First-principles data

r2SCAN run on HfO2 (space group Pmn21) finished: V/N = 11.1 Å^3/atom; vs expt.: HfO2 (P21/c): volume 11.53 Å³/atom (diffraction)
revPBE0 run on Al2 B1 N1 P2 (space group Cm, No. 8) finished: calculated band gap = 1.64 eV
HSE06 run on tantalum tungsten vanadium carbide (TaWVC3) (space group R3, No. 146) finished: V/N = 10.3 Å^3/atom
PET-MAD-S 1.6 (machine-learned potential) run on AgIn2 (space group R-3m) (remark: doubtful: it relaxed to a cell whose proportions differ from the given one's by over 8%) finished: V/N = 22.8 Å^3/atom; vs expt.: AgIn2 (I4/mcm): volume 22.17 Å³/atom (diffraction)
PET-OMAD-S (machine-learned potential) run on antifluorite potassium sulfide, uniaxial strain ∥ [111]: +3% finished: average κ_L at room temperature = 2.877 W/m-K, κ_L (⊥ c, 300 K) = 2.985 W/m-K, c-axis component of the lattice thermal conductivity tensor at room temperature = 2.663 W/m-K, average κ_L at room temperature (isotopically pure) = 2.895 W/m-K
PBEsol run on kesterite CZTSe (space group I-4, No. 82), +1% (001) biaxial strain finished: V/N = 22.8 Å^3/atom; vs expt.: unstrained Cu2ZnSnSe4 (I-42m): volume 22.93 Å³/atom (diffraction)
HSE06 run on Ga6 N1 P3 Sb2 (space group Cm, No. 8) finished: E_form = -0.23 eV per atom
HSE06 run on zinc aluminate spinel, uniaxial strain ∥ [110]: -0.75% finished: calculated band gap = 5.98 eV